First-principles data

YGa₂N₃ (space group P2₁/m)
functional: DFT-PBEsol
remark: doubtful
direction-averaged optical dielectric constant: 7.452
directionally averaged long-wavelength refractive index: 2.730

Ga5AlN6 (space group Cm), -1.5% biaxial strain in the (001) plane
functional: DFT-PBE
calculated bandgap energy: 2.13 eV

LaSnScTiO₆ (space group F4̄3m), in the unit cell of LaSnAlTiO₆
functional: DFT-PBE
CBM effective mass: 0.81 m₀

Cu2MgHfO4 (space group P-3m1)
functional: DFT-PBE
crystal density: 6.189 g/cm^3
mean distance to the closest neighbouring atom: 1.891 Å
unit-cell edge length a: 3.302 Å
c: 11.20 Å
⟨dNN⟩ (Mg site, 6-fold coordination): 2.157 Å

FeNbTe₄ (space group Pm), (001) biaxial strain, ε = -1.5%
functional: rev-vdW-DF2
V/N: 24.1 Å³/atom

Si5CGe4 (space group R3m)
functional: DFT-PBEsol
density of states within about 0.2 eV of the Fermi energy: 0.086 states/eV per atom

B2 NiMn
functional: revPBE
total magnetic moment per atom: 2.20 μB per atom

Ga₃AlO₆ (space group Cm), at a pressure of 7.5 GPa
functional: DFT-PBE
unit-cell edge length a: 12.07 Å
b-axis lattice constant: 3.001 Å
c: 5.776 Å
crystal density: 5.433 g/cm^3
mean distance to the closest neighbouring atom: 1.856 Å
smallest first-neighbour distance of gallium: 1.834 Å

SnTe2, sheet
functional: DFT-r2SCAN
remark: without LO-TO splitting
highest Γ-point phonon frequency: 204 cm-1

zinc-blende GaSb (space group F-43m), +2% uniaxial strain along [001]
functional: PBE+D3(BJ)
E_strained − E_unstrained: 1.916 meV per atom
σ (uniaxial, tension positive): 1.106 GPa

TmCo₃Ge (space group P4/nmm)
functional: DFT-PBE
unit-cell edge length a: 5.481 Å
c: 4.994 Å

LiFeAs (space group P4/nmm), +0.5% strain applied along the [001] axis
functional: PET-OMat-S (machine-learned potential)
V/N: 14.5 Å³/atom
observed: unstrained LiFeAs (P4/nmm): volume = 14.94 Å³/atom (100 K, diffraction)

HfC (space group Fm3̄m), in the unit cell of TaC
functional: DFT-PBE
Voigt-Reuss-Hill Poisson ratio ν_VRH: 0.235
isotropic aggregate VP: 6.952 km/s
aggregate shear-wave velocity VS: 4.092 km/s
Debye temperature derived from elastic moduli: 602.9 K
observed: unstrained HfC (Fm-3m): Debye temperature = 549 K (calorimetric, per gram-atom of alloy, low-temperature heat capacity); unstrained HfC (cubic, Fm-3m): Poisson's ratio = 0.18

TiGeSiN₄ (space group Cm), in the unit cell of SnGeSiN₄
functional: mBJ
calculated bandgap energy: 1.10 eV

Pb₂HfTiO₆ (space group P4/mmm)
functional: DFT-r2SCAN
remark: doubtful: it includes the strain energy of another functional's geometry
E_form: -2.68 eV/atom

RbKH₂ (space group P4/mmm)
functional: PET-OMAD-S (machine-learned potential)
K0: 14 GPa

TiMoAl₆ (space group Cmmm)
functional: SCAN
density of states within about 0.2 eV of the Fermi energy: 0.215 states/eV per atom

W₃MoO₁₂ (space group P4)
functional: DFT-PBE
calculated direct band gap: 0.460 eV

CdZnTe₂ (space group I4̄2d)
functional: DFT-PBE
C33: 53.31 GPa
C44: 23.44 GPa
Voigt-Reuss-Hill Poisson ratio ν_VRH: 0.309
isotropic aggregate VP: 3.378 km/s
aggregate shear-wave velocity VS: 1.776 km/s
Debye temperature derived from elastic moduli: 185.0 K

ScGaAl₂N₄ (space group P4̄2m)
functional: PET-OMat-S (machine-learned potential)
arithmetic mean of the Voigt and Reuss shear moduli: 78.59 GPa
E_VRH: 203.6 GPa
C11: 233.1 GPa
C12: 128.4 GPa
C13: 133.2 GPa
C33: 237.2 GPa

PbSnSe₂ (space group P4/mmm)
functional: DFT-PBE
remark: doubtful
arithmetic mean of the Voigt and Reuss shear moduli: 28.31 GPa
E_VRH: 70.94 GPa
C11: 83.54 GPa
C12: 47.70 GPa
C13: 11.83 GPa
C33: 121.1 GPa

Y3TiO6 (space group P-62m), +2% biaxial strain in the (0001) plane, other dimensions held
functional: DFT-PBEsol
total magnetic moment per atom: 0.08 μB per atom

Ge2SSe, sheet, +1% biaxial strain in its plane
functional: DFT-HSE06
calculated direct band gap: 1.603 eV

rock-salt PbSe (space group Fm3̄m)
functional: DFT-PBE
V/N: 30.1 Å³/atom
observed: volume = 28.71 Å³/atom (diffraction)